{"formula": "Ta3Ru4Cu", "sg": "Pmmm", "xc": "PET-MAD-S 1.6 (machine-learned potential)", "lowest optical phonon frequency at Γ (imaginary shown as negative) [1/cm]": 80.30}
{"formula": "CdZnS2", "sg": "P-4m2, #115", "case": "uniaxial strain ε = +0.8% along [001]", "xc": "r²SCAN", "strain-induced change in total energy [meV/atom]": 0.173, "longitudinal stress in uniaxial tension (+) or compression (−) [GPa]": 0.354}
{"formula": "Ag2PbSiS2Se2", "sg": "C2, #5", "xc": "PBEsol", "remark": "doubtful", "orientationally averaged electronic relative permittivity εr,∞": 10.35, "isotropically averaged refractive index n(λ → ∞)": 3.218}
{"formula": "W2ZrTiN4", "sg": "P3m1, #156", "xc": "vdW-DF3-opt2", "electronic DOS in a window of about ±0.2 eV centered on the Fermi energy [states/eV per atom]": 0.465}
{"formula": "rock-salt CaTe", "sg": "Fm-3m", "case": "-1.2% biaxial strain in the (001) plane", "xc": "PBEsol+D3(BJ)", "mean atomic volume [Å³ per atom]": 29, "expt.": "unstrained CaTe (Fm-3m): volume = 31.93 Å³/atom (diffraction)"}
{"formula": "InGaAlBN4", "sg": "I-4, #82", "xc": "PET-OMAD-S (machine-learned potential)", "mean atomic volume [Å³ per atom]": 10}
{"formula": "CuYSn", "sg": "P63mc, #186", "xc": "LDA", "electronic DOS in a window of about ±0.2 eV centered on the Fermi energy [states/eV per atom]": 0.164}
{"formula": "In2AlGaSe4", "sg": "P1, #1", "case": "under biaxial strain of -1.6% in the (001) plane", "xc": "r²SCAN", "mean atomic volume [Å³ per atom]": 27}
{"formula": "AsSeCl", "sg": "P3m1", "xc": "r2SCAN+D4", "mean atomic volume [Å³ per atom]": 24}
{"formula": "Hf2TiS5Se", "sg": "Cm, #8", "case": "+4.5% strain along the [100] axis, no transverse cell relaxation", "xc": "rVV10", "remark": "without LO-TO splitting", "top zone-centre optical mode [1/cm]": 321}
{"formula": "PdPtAuCu2", "sg": "Cm, #8", "case": "pressure: 10 GPa", "xc": "HSE06", "electronic DOS in a window of about ±0.2 eV centered on the Fermi energy [states/eV per atom]": 0.251}
{"formula": "Al2B2P3As", "sg": "P3m1, #156", "case": "[0001], [11-20] shear strain component = +4.5%", "xc": "PET-OMat-S (machine-learned potential)", "strain-induced change in total energy [meV/atom]": 4.880, "shear stress τ [GPa]": 1.791}